DFT results

TiV3O8 (space group Pm, no. 6), neutral vacant O site (Va_O) (site 4 of 8), calculated in a cell of 24 atoms | DFT-r2SCAN | computed max. energy gap near EF: 1.813 eV | computed ε(lowest unoccupied) − ε(highest occupied): 0.000 eV
AgRhF4 (space group C2/c), neutral Ag vacancy, 24-atom cell | DFT-r2SCAN | computed max. energy gap near EF: 1.621 eV | computed ε(lowest unoccupied) − ε(highest occupied): 0.000 eV
y-YPS, Sc dopant on an Y site (Sc_Y), 1/8 substitution | DFT-PBEsol (remark: doubtful: the cell isn't fully relaxed) | computed max. energy gap near EF: 4.777 eV | computed ε(lowest unoccupied) − ε(highest occupied): 4.777 eV
Ca2SnS4 (space group Pbam, no. 55) | r2SCAN+D3(BJ) | computed max. energy gap near EF: 1.115 eV | computed ε(lowest unoccupied) − ε(highest occupied): 1.115 eV [experimental value: Ca2SnS4 (orthorhombic): band gap 2.32 eV]
NaLi2LaBi2 (space group C2/m, no. 12), K dopant on a Na site (K_Na), 1/4 substitution | HISS | computed max. energy gap near EF: 0.623 eV | computed ε(lowest unoccupied) − ε(highest occupied): 0.623 eV
Be2Si2PAs3 (space group C2, no. 5), Sn dopant on an As site (Sn_As) (site 2 of 2), 1/24 substitution | r2SCAN+D3(BJ)-ATM | computed max. energy gap near EF: 0.834 eV | computed ε(lowest unoccupied) − ε(highest occupied): 0.000 eV
Ag2BiInS4 (space group Pmn21, no. 31), Cl dopant on a S site (Cl_S) (site 2 of 3), with 12.5% chlorine | optB86b-vdW | computed max. energy gap near EF: 0.818 eV | computed ε(lowest unoccupied) − ε(highest occupied): 0.000 eV
calcium molybdenum oxide (CaMoO4) (space group C2/m, no. 12), Bi dopant on a Ca site (Bi_Ca) (site 1 of 2), 1/4 substitution | DD-r2SCANH | computed max. energy gap near EF: 3.148 eV | computed ε(lowest unoccupied) − ε(highest occupied): 3.068 eV | net magnetic moment of the simulation cell (spin only): 1 μ_B | largest single-site spin moment (m_max): 0.190 μ_B [experimental value: undoped CaMoO4 (I41/a): band gap 4.76 eV (single crystal, optical absorption edge)]